Sn3Pb2SrSe9 in C2
functional: HSE06
computed VBM–CBM gap: 0.00 eV

wolframite-type gallium niobate, (010) surface plane, 5.6 Å thin film
functional: HSE06
remark: doubtful: the cells may differ in a second way, such as a distortion that only some of them made, so their differences needn't come from the stated change
computed VBM–CBM gap: 5.32 eV

1T-calcium iodide, freestanding sheet, 1-layer slab
functional: HSE12
computed VBM–CBM gap: 5.42 eV
measured: bulk CaI2 (P-3m1): band gap 6.0 eV

Ga3Sr2 in Fdd2, (100) surface plane, 15.6 Å thin film
functional: HSE06
computed VBM–CBM gap: 0.00 eV

ordered Hg0.2Zn0.8Se0.2Te0.8 in R3m
functional: PBEsol
computed VBM–CBM gap: 0.00 eV

Pd2Co3Fe in P-3m1, (10-10) surface plane, 9.0 Å thin film
functional: HSE06
computed VBM–CBM gap: 0.00 eV

TaInBaO5 in C2/c
functional: vdW-DF3-opt1
computed VBM–CBM gap: 2.61 eV

CaLaSi2, (001) film, about 13 Å thick (on the ordered crystal's own axes), with Ga for the outermost Si
functional: HSE06
computed VBM–CBM gap: 0.00 eV

Zn3Ni4Mn2 in C2/m, (001) surface plane, 14.7 Å thin film
functional: HSE06
computed VBM–CBM gap: 0.00 eV

Cu9Ag in P4/mmm
functional: HSEsol
computed VBM–CBM gap: 0.00 eV

BaCaSi in Pnma, (100) surface, 8.4 Å film
functional: PBEsol
computed VBM–CBM gap: 0.00 eV

CrMo4W4 in Fmmm
functional: HSE12s
computed VBM–CBM gap: 0.00 eV

perovskite CrInO3, (001) surface plane, 10.3 Å thin film
functional: HSE06
remark: not the ground state
computed VBM–CBM gap: 2.40 eV

phosphorus pentabromide in Pbcm, (010) surface plane, 8.8 Å thin film
functional: HISS+SOC
computed VBM–CBM gap: 3.00 eV

In2Te5 in C2/m
functional: r2SCAN0
computed VBM–CBM gap: 1.94 eV

NaO2Cl in C2/c, (001) surface plane, 11.4 Å thin film
functional: HSE06
computed VBM–CBM gap: 4.33 eV

SrZnIn2Sn in I4mm, (100) surface, 4.7 Å film
functional: r2SCAN+D3(BJ)
computed VBM–CBM gap: 0.00 eV

Ge7Sb in R3m
functional: HSE06
remark: doubtful
computed VBM–CBM gap: 0.00 eV

Al8RhIr2, (001)-cut slab, slab thickness of about 11 Å, surface indexed in the ordered cell
functional: r2SCAN
computed VBM–CBM gap: 0.00 eV

V3Mo3Sb2 in R32, (10-10) surface, 6.1 Å film
functional: PBEsol
computed VBM–CBM gap: 0.00 eV

ordered Mg0.2Cd0.8Se in Cm, (010) surface plane, 6.4 Å thin film
functional: HSE06
computed VBM–CBM gap: 2.55 eV

Sn2InAu4 in Pbam, (010) surface plane, 15.6 Å thin film
functional: r2SCAN
computed VBM–CBM gap: 0.00 eV

Cu21IrAg2 in P2/m
functional: HSE06
computed VBM–CBM gap: 0.00 eV

TaAlN2 in P3m1, (11-20) surface, 9.3 Å film
functional: HSE06
remark: doubtful
computed VBM–CBM gap: 0.54 eV

SrHOBr in P6_3mc, (11-20) surface plane, 6.2 Å thin film
functional: HSE06
computed VBM–CBM gap: 5.35 eV

Zn2NiSc3 in P4/mmm
functional: BEEF-vdW
computed VBM–CBM gap: 0.00 eV

InZnNiPd in F-43m, (110) surface plane, 10.9 Å thin film
functional: PBEsol
computed VBM–CBM gap: 0.00 eV

Bi2O2BrI in P4mm, sheet, 1 layer
functional: mTASK
computed VBM–CBM gap: 2.74 eV
measured: bulk Bi2O2BrI (alloy, P4/nmm): band gap 1.86 eV (optical absorption edge)

ordered W0.5Mo0.5Si0.5Ge1.5 in Cm, (010) surface plane, 4.9 Å thin film
functional: r2SCAN
computed VBM–CBM gap: 0.00 eV

HfAgCuIn in F-43m, (110) surface, 11.5 Å film
functional: r2SCAN
computed VBM–CBM gap: 0.00 eV

Pd5Te in Cmmm, (010) surface plane, 11.5 Å thin film
functional: PBEsol
computed VBM–CBM gap: 0.00 eV
measured: bulk Pd5Te (phase not stated): band gap 0 eV (a metal, no gap)

ScIr2Ga4 in R-3m
functional: r2SCAN
computed VBM–CBM gap: 0.00 eV